With DD-RSH-CAM, we obtain for C6H6Cl6FeO9Ru2 (P-1, no. 2) a net magnetic moment μ of 0.13 μ_B/atom.
With BEEF-vdW, we obtain for Cu1 Fe3 (Pm-3m, no. 221) a density of electronic states g(E) within roughly 0.2 eV on either side of the Fermi level of 1.050 states/eV per atom, a mean Fermi speed of 2.556 10⁵ m/s, a spin polarisation near the Fermi level of -66.52 % and a largest on-site spin moment of 2.583 μB.
Calculations on As1 H1 Li2 S4 (P1, no. 1) (constrained to the Li2HPS4 lattice) with GAM yield a calculated energy band gap of 2.21 eV.
Calculations on Co2 Ge1 Mn1 (Fm-3m, no. 225) (+1.6% equibiaxial strain in (001)) with BLYP yield a density of electronic states g(E) within roughly 0.2 eV on either side of the Fermi level of 0.378 states/eV per atom, a mean Fermi speed of 4.654 10⁵ m/s, a spin polarisation near the Fermi level of 76.71 %, a largest on-site spin moment of 3.058 μB, a strain energy of 3.774 meV/atom and an average in-plane stress (tensile positive) of 2.990 GPa. In experiments on unstrained Co2 Ge1 Mn1 (L21, Fm-3m), the ordered moment is 3.6 μB (for Mn).
With r²SCAN, we obtain for Ag4 Al1 Sb2 Sn1 (P-4m2, no. 115) (constrained to the Ag4InSnSb2 lattice) a density of electronic states g(E) within roughly 0.2 eV on either side of the Fermi level of 0.285 states/eV per atom.
With HSE, we obtain for Ba1 Pb2 Te4 Tl2 (C2/m, no. 12) a calculated Eg^dir of 1.186 eV.
With HSE12s, we obtain for Ca8 H8 Se1 Te3 (C2/m, no. 12) a calculated Eg^dir of 1.952 eV.
With DFT-LDA, we obtain for RuPt (P4/mmm) a density of electronic states g(E) within roughly 0.2 eV on either side of the Fermi level of 1.315 states/eV per atom and a mean Fermi speed of 5.117 10⁵ m/s.
With r²SCAN, we obtain for Au1 Co1 Cu3 In1 (P3m1, no. 156) a calculated energy band gap of 0.00 eV.
With GGA-PBEsol, we obtain for Ag4 Au1 Cu1 Nb2 Te8 (I-4m2, no. 119) (remark: doubtful) an effective mass of electrons of 1.01 mₑ.
With r²SCAN, we obtain for W2Co3Al (P4/mmm) (on the lattice of Ti2Co3Al) an average nearest-neighbour interatomic distance of 2.535 Å and a mean W-site bond distance (CN = 14) of 2.727 Å.
Calculations on NdRh6Ge4 (P-6m2) (at 4 GPa) with LDA (VWN) yield a calculated energy band gap of 0.00 eV.
Calculations on Ac1 Ba2 I2 La1 O4 (Amm2, no. 38) with HSE yield a cell volume per atom of 26.9 Å³ per atom.
With rVV10, we obtain for C2H6Cl5SeTa (Cmc21, no. 36) (shear strain of +2.25% between the [001] and [100] directions) (remark: doubtful: the cell may not be fully relaxed) a harmonic average of the effective mass of holes over crystal directions of 3.513 mₑ, a strain energy of 0.001 meV/atom and a shear stress τ of 0.064 GPa.
With r²SCAN, we obtain for Ag2S3 (Fdd2) a cell volume per atom of 23.6 Å³ per atom.
With MACE-MPA-0+D3(BJ) (machine-learned potential), we obtain for BaP2O4H4 (Ccce) (-1% uniaxial strain along [001]) a cell volume per atom of 13.6 Å³ per atom. Measurements on unstrained BaP2O4H4 (Ccce) find a volume of 13.64 Å³/atom (296 K, diffraction).
Calculations on Cu3AsSe4 (Amm2) with TM yield a density of electronic states g(E) within roughly 0.4 eV on either side of the Fermi level of 0.550 states/eV per atom.
Calculations on Al2 As4 Ba2 Sr1 (C2/m, no. 12) with PET-MAD-S 1.6 (machine-learned potential) yield a lowest zone-center optical phonon frequency (negative if imaginary) of 53.04 cm^-1.
Calculations on Co1 Ir1 Ni5 (I4mm, no. 107) with WC yield a density of electronic states g(E) within roughly 0.2 eV on either side of the Fermi level of 1.545 states/eV per atom, a spin polarisation near the Fermi level of -54.79 % and a largest on-site spin moment of 1.787 μB.
With rev-vdW-DF2, we obtain for 1T-TaS2 a cell volume per atom of 19.1 Å³ per atom. In the lab, TaS2 (Fmm2) shows a volume of 35.06 Å³/atom (diffraction).
Calculations on 1T-PtTe2 (+2% (0001) biaxial strain, out-of-plane dimension fixed) with HSE12s yield a calculated energy band gap of 0.00 eV. Experimentally, PtTe2 (1T monolayer, P-3m1) has a band gap of 0.51 eV (monolayer, film, scanning tunneling spectroscopy).
Calculations on tetragonal TiRh (+2% equibiaxial strain in (001)) with HSE yield a calculated energy band gap of 0.00 eV. When unstrained TiRh (phase not stated) is measured, the band gap is 0 eV (a metal, no gap).
Calculations on C1 Mn2 Si2 Ti2 (I4/mmm, no. 139) with GGA-PBEsol yield a C13 of 77.52 GPa, a C33 of 399.3 GPa, a C44 of 65.76 GPa, a largest on-site spin moment of 0.754 μB, a Poisson's ratio from the Hill-averaged bulk and shear moduli of 0.272 and a speed of sound (longitudinal, polycrystalline) of 8.021 km s⁻¹.
Calculations on CaGeO3 wollastonite with r²SCAN yield a longest Ge–neighbour distance in the first coordination sphere of 1.802 Å.
With DD-RSH-CAM, we obtain for Ba2 I6 Sr1 (P-62m, no. 189) (uniaxially strained by +1.6% along [11-20], zero transverse strain) a calculated Eg^dir of 4.476 eV.
With optB86b-vdW, we obtain for CuO (P42/mmc) (+1.5% biaxial strain in the (110) plane) a density of electronic states g(E) within roughly 0.2 eV on either side of the Fermi level of 0.563 states/eV per atom, a mean Fermi speed of 2.948 10⁵ m/s, a strain energy of 1.975 meV/atom and an average in-plane stress (tensile positive) of 1.983 GPa.
Calculations on ordered Ba2Sn0.75Ge0.25P2 (P1, no. 1) with r²SCANh yield a calculated Eg^dir of 1.003 eV.
Calculations on Mo3 Ti1 (Fm-3m, no. 225) with r²SCAN yield a calculated energy band gap of 0.00 eV.
Calculations on Nb5 Te4 (I4/m, no. 87) (+1% equibiaxial strain in (001)) with r²SCAN yield a cell volume per atom of 22.4 Å³ per atom. As measured, unstrained Nb5 Te4 (I4/m) has a volume of 21.63 Å³/atom (diffraction).
With PET-OMat-S (machine-learned potential), we obtain for BiAsTe3 (P21/m) a cell volume per atom of 34.4 Å³ per atom.
Calculations on C6H6O7 (P212121) with r²SCAN+D3(BJ) (remark: doubtful) yield an effective mass of electrons of 6.10 mₑ.
With HSE06+D3(BJ), we obtain for ordered GaTe0.25Se0.75 (Cm, no. 8) (uniaxial strain ∥ [010]: +1.6%) a calculated Eg^dir of 1.419 eV.